Calculated properties

## AgAl [#187]
revPBE results
remark: without LO-TO splitting
highest phonon wavenumber at q = 0 (without LO–TO splitting): 239 cm-1

## wurtzite cadmium oxide [#186]
PBEsol results
remark: without LO-TO splitting
highest phonon wavenumber at q = 0 (without LO–TO splitting): 436 cm-1
experiment: CdO (rocksalt, Fm-3m): highest zone-centre phonon = 262 cm⁻¹ (infrared measurements)